Simulation summary

Compound, Space group, Case, observed, Theory, Remark, Result
CdFe5O8, F-43m, -, -, SevenNet-l3i5 (machine-learned potential), -, lowest optical phonon frequency at Γ (imaginary shown as negative) 105.4 1/cm
GeSiO4, I-4m2, -, -, GW (G₀W₀@PBE), -, calculated Eg (direct) 6.598 eV
MnCl2, C2/m, "(001) biaxial strain, ε = +2.4%", -, HSE06, -, largest single-site spin moment (m_max) 4.562 Bohr magnetons
WS2, -, "two-dimensional structure, isotropic in-plane strain of +0.5%", -, PBEsol, -, EA 3.90 eV
Zn4CdS5, R3m, -, -, Stillinger-Weber (force field), -, volume 20.7 Å3/atom
NbZr2W3N6, P3m1, -, -, r²SCAN, -, E_form -0.73 eV atom⁻¹
SiGe, Pmma, -, "Si0.5Ge0.5 (alloy, amorphous): optical gap 1.43 eV (film, hydrogenated a-Si,Ge:H, about 50 at.% Ge, magnetron sputtered, Tauc plot)", HSE06@PBE, -, calculated Eg 0.90 eV
In2Au, Fm-3m, "(001) biaxial strain, ε = -1%", unstrained In2Au (Fm-3m): volume 22.91 Å³/atom (diffraction), PBEsol+D3(BJ), -, volume 22.2 Å3/atom
WNbTe4, -, two-dimensional structure, -, PBEsol, -, work function Φ 4.96 eV
Fe2LaSbO6, R32, -, -, SevenNet-0 (machine-learned potential), not the ground state, lowest optical phonon frequency at Γ (imaginary shown as negative) -153.7 1/cm
NaO3Cl, P21/m, -, "NaO3Cl (P213): bulk modulus 26 GPa (single crystal, 298 K, from single-crystal elastic constants)", PBEsol, -, bulk modulus K 25 GPa
HgCd2Mg2S5, R3m, -, -, PBEsol, -, effective mass of electrons 0.13 m_0
VTiO4, Cmmm, "(010) biaxial strain, ε = +0.5%", -, PBEsol, -, DOS near EF (about ±0.2 eV) 0.480 states/eV per atom; spin polarization around the Fermi energy 98.37 %; largest single-site spin moment (m_max) 0.742 Bohr magnetons; E_strained − E_unstrained 0.938 meV per atom; mean in-plane stress σ∥ (positive = tensile) 3.019 GPa
InGaSn2O6, R3, -, -, revPBE+D3(BJ), -, direction-averaged hole mass mh (harmonic mean) 1.968 m_0
PtPdTe2, Pmmm, uniaxial [001] strain of +3%, -, PBE, -, volume 28.0 Å3/atom
Ga3Al2N5, R3m, -, -, LDA, -, direction-averaged hole mass mh (harmonic mean) 0.560 m_0